CCu2Ru2Y [P4/mmm] by SevenNet-0 (machine-learned potential) => elastic stiffness c44 9.62 GPa, Hill-averaged Poisson ratio 0.414, aggregate compressional wave velocity V_P 4.908 km s⁻¹, shear sound speed (polycrystalline) 1.884 km s⁻¹, Debye temperature from elastic constants 259.5 K
Al7P4As3 [R3m] by PET-OMAD-S (machine-learned potential) => elastic stiffness c44 34.03 GPa, Hill-averaged Poisson ratio 0.283, empirical-model Hv 5.888 GPa, aggregate compressional wave velocity V_P 6.591 km s⁻¹, shear sound speed (polycrystalline) 3.623 km s⁻¹, Debye temperature from elastic constants 432.6 K
Bi2Cd2Mg [P-3m1] by MACE-MPA-0 (machine-learned potential) => elastic stiffness c44 14.59 GPa, Hill-averaged Poisson ratio 0.347
CuSc2AsS2 [I-4m2] by PBEsol => elastic stiffness c44 -2.95 GPa
PdSn2 [Fm-3m] by vdW-DF2 => elastic stiffness c44 8.77 GPa, Hill-averaged Poisson ratio 0.401, aggregate compressional wave velocity V_P 3.071 km s⁻¹, shear sound speed (polycrystalline) 1.248 km s⁻¹, Debye temperature from elastic constants 141.2 K; vs measured: PdSn2 (tetragonal, I41/acd): Debye temperature = 172.2 K (calorimetric, low-temperature heat capacity)
SrAgP [P-6m2] by PET-OMAD-S (machine-learned potential) => elastic stiffness c44 24.60 GPa, Hill-averaged Poisson ratio 0.263, aggregate compressional wave velocity V_P 4.338 km s⁻¹, shear sound speed (polycrystalline) 2.461 km s⁻¹, Debye temperature from elastic constants 287.4 K
Na5NCl2 [R-3m] by PET-MAD-S 1.6 (machine-learned potential) => elastic stiffness c44 15.41 GPa, Hill-averaged Poisson ratio 0.233, aggregate compressional wave velocity V_P 4.823 km s⁻¹, shear sound speed (polycrystalline) 2.846 km s⁻¹, Debye temperature from elastic constants 341.4 K
CSc2SiTi [P4/mmm] by MACE-MPA-0 (machine-learned potential) => elastic stiffness c44 71.88 GPa, Hill-averaged Poisson ratio 0.225, aggregate compressional wave velocity V_P 7.684 km s⁻¹, shear sound speed (polycrystalline) 4.580 km s⁻¹, Debye temperature from elastic constants 597.2 K
CaLaAl2Si2 [P-3m1] by PET-OMAD-S (machine-learned potential) => elastic stiffness c44 46.11 GPa, Hill-averaged Poisson ratio 0.245, aggregate compressional wave velocity V_P 5.572 km s⁻¹, shear sound speed (polycrystalline) 3.239 km s⁻¹, Debye temperature from elastic constants 382.2 K
F6Rb3Sb [R3] by PBEsol => elastic stiffness c44 8.22 GPa, Hill-averaged Poisson ratio 0.335, aggregate compressional wave velocity V_P 2.844 km s⁻¹, shear sound speed (polycrystalline) 1.417 km s⁻¹, Debye temperature from elastic constants 172.0 K
Pd3Si [Pm-3m] by LDA => elastic stiffness c44 98.69 GPa, Hill-averaged Poisson ratio 0.344, aggregate compressional wave velocity V_P 5.579 km s⁻¹, shear sound speed (polycrystalline) 2.719 km s⁻¹, Debye temperature from elastic constants 381.1 K
CaPd2Sn [R-3m] by PET-OMat-S (machine-learned potential) => elastic stiffness c44 20.56 GPa, Hill-averaged Poisson ratio 0.270, aggregate compressional wave velocity V_P 3.678 km s⁻¹, shear sound speed (polycrystalline) 2.066 km s⁻¹, Debye temperature from elastic constants 246.0 K
HfIrNbTa [F-43m] by PBEsol => elastic stiffness c44 78.46 GPa, free-carrier plasma energy averaged over all directions 4.946 eV, ρ_0λ averaged over transport directions 10.03 10⁻¹⁶ Ω m², Hill-averaged Poisson ratio 0.324, aggregate compressional wave velocity V_P 4.605 km s⁻¹, shear sound speed (polycrystalline) 2.351 km s⁻¹
Li2MgSe4Si [I-4] by PET-MAD-S 1.6 (machine-learned potential) => elastic stiffness c44 23.50 GPa, Hill-averaged Poisson ratio 0.307, aggregate compressional wave velocity V_P 4.096 km s⁻¹, shear sound speed (polycrystalline) 2.162 km s⁻¹, Debye temperature from elastic constants 250.5 K
ordered GaP0.5As0.25Sb0.25 [P3m1] by SG4 => elastic stiffness c44 31.60 GPa, Hill-averaged Poisson ratio 0.273, empirical-model Hv 5.613 GPa, aggregate compressional wave velocity V_P 4.906 km s⁻¹, shear sound speed (polycrystalline) 2.742 km s⁻¹, Debye temperature from elastic constants 321.6 K
ordered CaS0.5Te0.5 [R-3m] by PET-OMAD-S (machine-learned potential) => elastic stiffness c44 39.85 GPa, Hill-averaged Poisson ratio 0.231, aggregate compressional wave velocity V_P 4.948 km s⁻¹, shear sound speed (polycrystalline) 2.926 km s⁻¹, Debye temperature from elastic constants 324.0 K
CdZn3Ge2O8 [R-3m] by PET-OMAD-S (machine-learned potential) => elastic stiffness c44 52.31 GPa, Hill-averaged Poisson ratio 0.355, aggregate compressional wave velocity V_P 6.207 km s⁻¹, shear sound speed (polycrystalline) 2.944 km s⁻¹, Debye temperature from elastic constants 444.7 K
AlMo3PtTi3 [R3] by PET-MAD-S 1.6 (machine-learned potential) => elastic stiffness c44 95.63 GPa, Hill-averaged Poisson ratio 0.294, aggregate compressional wave velocity V_P 5.786 km s⁻¹, shear sound speed (polycrystalline) 3.127 km s⁻¹, Debye temperature from elastic constants 416.8 K
RhSnZn [F-43m] by PBEsol => elastic stiffness c44 28.09 GPa, free-carrier plasma energy averaged over all directions 7.369 eV, ρ_0λ averaged over transport directions 8.289 10⁻¹⁶ Ω m², Hill-averaged Poisson ratio 0.406, aggregate compressional wave velocity V_P 4.260 km s⁻¹, shear sound speed (polycrystalline) 1.696 km s⁻¹
CaO3Pd [P6_322] by SevenNet-l3i5 (machine-learned potential) => elastic stiffness c44 41.16 GPa, Hill-averaged Poisson ratio 0.300, aggregate compressional wave velocity V_P 5.758 km s⁻¹, shear sound speed (polycrystalline) 3.079 km s⁻¹, Debye temperature from elastic constants 423.1 K
Mo5NbRu2 [I4/mmm] by PET-OMAD-S (machine-learned potential) => elastic stiffness c44 80.77 GPa, Hill-averaged Poisson ratio 0.367, aggregate compressional wave velocity V_P 5.814 km s⁻¹, shear sound speed (polycrystalline) 2.665 km s⁻¹, Debye temperature from elastic constants 361.5 K
ordered In0.25Ga0.75P0.75Sb0.25 [P3m1] by PBEsol => elastic stiffness c44 30.90 GPa, Hill-averaged Poisson ratio 0.271, empirical-model Hv 5.500 GPa, aggregate compressional wave velocity V_P 4.931 km s⁻¹, shear sound speed (polycrystalline) 2.762 km s⁻¹, Debye temperature from elastic constants 319.9 K
Cu2GaSe4Y [I-42m] by PBEsol => elastic stiffness c44 4.78 GPa
KHSe [R3m] by LDA => elastic stiffness c44 11.95 GPa